DFT results

Formula & Space group & Method & Result & observed \\
\hline
orthorhombic Hf2LaNaO6 & #44 & SevenNet-0 (machine-learned potential) & enthalpy of formation -3.3 eV/atom & - \\
monoclinic barium dititanate & #5 & PBE & atomic volume 13 Å3/atom & volume = 12.70 Å³/atom (293 K, diffraction) \\
rock-salt AgF & Fm-3m & PET-OMAD-S (machine-learned potential) & elastic tensor component C11 90.81 GPa; elastic tensor component C12 64.61 GPa; elastic tensor component C44 -4.92 GPa & - \\
trigonal ZnCdSSe & #156 & PBE & CBM effective mass 0.10 m₀ & - \\